At the DFT (PBEsol) level, alpha-MoB2 (11-20) (9.1 Å slab) shows a work function φ of 5.40 eV.
According to DFT (PBE), MnCu5 (001) (space group P2/m, monoclinic) (6.3 Å slab) has a work function φ of 4.57 eV.
According to DFT (r2SCAN), the (10-10) surface of InAlAs2 (space group P-3m1) (10.0 Å film) has a work function φ of 5.28 eV.
At the DFT (r2SCAN) level, the (10-11) surface of Fe3Ni2 (space group R-3m) (9.9 Å film) shows a work function φ of 4.41 eV.
According to PBE+D3(BJ), a two-dimensional structure of VSnS4 (space group C2/m, monoclinic) (1 ML) has a work function φ of 5.95 eV.
At the DFT (PBE) level, the (100) surface of TiSe (space group Pnma) (6.4 Å film) shows a work function φ of 4.52 eV.
According to DFT (r2SCAN), HfTiN2 (110) (space group P4/mmm, tetragonal) (4.3 Å slab) has a work function φ of 2.67 eV.
At the DFT (PBE) level, NiCuAl (11-20) (space group P3m1, trigonal) (8.0 Å slab) shows a work function φ of 4.35 eV.
At the DFT (LDA) level, a two-dimensional structure of ZnGeS3 (remark: doubtful) shows a work function φ of 6.69 eV.
At the DFT (LDA) level, a (001) slab of VNi2 (approx. thickness 8 Å, Pt instead of the outermost Ni) shows a work function φ of 5.50 eV.
According to DFT (PBEsol), FeNiB2 (100) (space group Pmn2_1, orthorhombic) (7.7 Å slab) (remark: doubtful) has a work function φ of 5.19 eV.
According to DFT (PBE), TiVC2 (10-10) (space group R-3m, rhombohedral) (3.5 Å slab) has a work function φ of 3.79 eV.
At the DFT (PBEsol) level, CoNiSi4 (101) (space group P4/mmm, tetragonal) (9.2 Å slab) shows a work function φ of 5.08 eV.
At the DFT (r2SCAN) level, PtSn4-type IrSn4 (110) (11.3 Å slab) shows a work function φ of 4.25 eV.
Experimentally, the (111) surface of Ni (Fm-3m) has a work function of 5.4 eV (single crystal, (111) face, photoemission). At the DFT (PBEsol) level, the (111) surface of Ni (space group Fm-3m) (8.0 Å film) shows a work function φ of 5.21 eV.
As measured, the (111) surface of W (Im-3m) has a work function of 4.4 eV (single crystal, (111) face, clean surface). According to DFT (PBEsol), α-W (111) (3.6 Å slab) has a work function φ of 4.32 eV.
At the DFT (PBE) level, the (11-20) surface of Be2Co4GaGe (space group R-3m) (7.7 Å film) shows a work function φ of 4.63 eV.
At the DFT (PBE) level, the (001) surface of ReSTe (space group F-43m) (5.1 Å film) shows a work function φ of 4.75 eV.
According to DFT (PBEsol), Ti2CO (11-20) (space group R-3m, rhombohedral) (6.0 Å slab) has a work function φ of 3.49 eV.
In the lab, PbTe (cubic, Fm-3m) shows a work function of 5 eV (298 K). According to DFT (PBEsol), PbTe (010) (space group P6_3/mmc, hexagonal) (3.9 Å slab) has a work function φ of 4.43 eV.
As measured, Pd (fcc, Fm-3m) has a work function of 4.97 eV (photoelectric). At the DFT (PBE) level, face-centered cubic Pd (001) (13.8 Å slab) shows a work function φ of 5.10 eV.
At the PW91 level, the (11-20) surface of NiPd (space group R-3m) (8.1 Å film) shows a work function φ of 4.43 eV.
Experiment gives InSe (R3m) a work function of 4.5 eV ((001) face, XPS secondary-electron cutoff). At the DFT (PBE) level, InSe (010) (space group Pnnm, orthorhombic) (16.7 Å slab) shows a work function φ of 4.40 eV.
According to r²SCAN+D4, SrAlSi (11-20) (space group P-6m2, hexagonal) (8.5 Å slab) has a work function φ of 3.75 eV.